{"formula": "Ga₄Sb₃P", "sg": "P4̄3m", "xc": "LDA", "theoretical VBM–CBM gap [eV]": 0.00}
{"formula": "PdPtAs₄", "sg": "P1̄", "case": "1 + 1 superlattice", "xc": "HSE06@PBE", "remark": "doubtful: the k-points may have missed a band edge, or a crossing of bands", "theoretical VBM–CBM gap [eV]": 0.72}
{"formula": "paraelectric LiNbO₃", "xc": "HSE06@PBE", "theoretical VBM–CBM gap [eV]": 4.45, "lab value": "LiNbO3 (trigonal, R3c): band gap 4.2 eV (single crystal)"}
{"formula": "HfSSe", "sg": "P3m1", "xc": "HSE06@PBE", "theoretical VBM–CBM gap [eV]": 1.35}
{"formula": "MoSTe", "case": "2D form", "xc": "HSEsol", "theoretical VBM–CBM gap [eV]": 1.67}
{"formula": "BaPtAs", "sg": "P6₃/mmc", "xc": "PBEsol", "theoretical VBM–CBM gap [eV]": 0.00}
{"formula": "Al₄SbAsBi₂", "sg": "P4̄m2", "case": "1 + 1 superlattice", "xc": "GW (G₀W₀@PBEsol)", "remark": "doubtful: the k-mesh, or the interpolation on it, may be too coarse", "theoretical VBM–CBM gap [eV]": 0.90}
{"formula": "Cd₂AsI", "case": "2D form, two layers, turned 180°, I over As", "xc": "rSCAN", "theoretical VBM–CBM gap [eV]": 0.38}
{"formula": "Ba₂AsPBr₂", "sg": "P1", "case": "3 + 3 superlattice", "xc": "LDA", "remark": "doubtful: the gap is so narrow that the bands may be crossed or inverted", "theoretical VBM–CBM gap [eV]": 0.05}
{"formula": "Zn₂PBr", "case": "2D form, two layers, parallel, Br over Br", "xc": "r2SCAN", "theoretical VBM–CBM gap [eV]": 0.41}
{"formula": "Mg₂Cu₄SnSi", "sg": "P3̄m1", "case": "2 + 2 superlattice", "xc": "PBEsol", "theoretical VBM–CBM gap [eV]": 0.00}
{"formula": "Cu3Se2", "sg": "P4mm", "xc": "PBEsol+SOC", "theoretical VBM–CBM gap [eV]": 0.00}
{"formula": "ZrSeTe", "case": "2D form, two layers, parallel, Te over Se", "xc": "HSEsol", "theoretical VBM–CBM gap [eV]": 0.54}
{"formula": "CoPtNi₂Cu₂", "sg": "P3m1", "case": "1 + 1 superlattice", "xc": "r²SCAN+rVV10", "theoretical VBM–CBM gap [eV]": 0.00}
{"formula": "Cd₂TeSe", "sg": "P6₃mc", "xc": "PBEsol", "remark": "doubtful: the gap is so narrow that the bands may be crossed or inverted", "theoretical VBM–CBM gap [eV]": 0.14}
{"formula": "CoRhNi₂Cu₂", "sg": "P3m1", "case": "2 + 2 superlattice", "xc": "PBE", "theoretical VBM–CBM gap [eV]": 0.00}
{"formula": "MnCoPtNi", "sg": "Pmmm", "xc": "r2SCAN", "theoretical VBM–CBM gap [eV]": 0.00}
{"formula": "cubic BaTiO₃", "sg": "Pm3̄m", "xc": "GW (G₀W₀@PBE)", "theoretical VBM–CBM gap [eV]": 3.04, "lab value": "band gap 3.41 eV (thermal gap from high-temperature equilibrium conductivity (above 600 C), conductivity minimum vs PO2)"}
{"formula": "HfZrSe2Te2", "sg": "Cm", "case": "1 + 1 superlattice", "xc": "r²SCAN+D3(BJ)-ATM", "theoretical VBM–CBM gap [eV]": 0.00}
{"formula": "SnSiC2", "sg": "P-4m2", "xc": "GW (G₀W₀@PBE)", "theoretical VBM–CBM gap [eV]": 1.69}
{"formula": "NaLiSb₂Se₄", "sg": "Pmm2", "case": "1 + 1 superlattice", "xc": "PBE", "theoretical VBM–CBM gap [eV]": 0.19}
{"formula": "NbMoSe₂S₂", "sg": "P6̄m2", "case": "2 + 2 superlattice", "xc": "TPSS", "theoretical VBM–CBM gap [eV]": 0.00}
{"formula": "WMoS4", "sg": "P-6m2", "xc": "GFN1-xTB (tight binding)", "remark": "doubtful: it relaxed to a cell whose proportions differ from the given one's by over 8%", "theoretical VBM–CBM gap [eV]": 0.93, "lab value": "WMoS4 (alloy, P63/mmc): band gap 1.4 eV (photoluminescence at ambient conditions)"}
{"formula": "rock-salt MgSe", "sg": "Fm3̄m", "xc": "GLLB-SC", "theoretical VBM–CBM gap [eV]": 3.94, "lab value": "MgSe (zinc blende, F-43m): band gap 4.05 eV (300 K)"}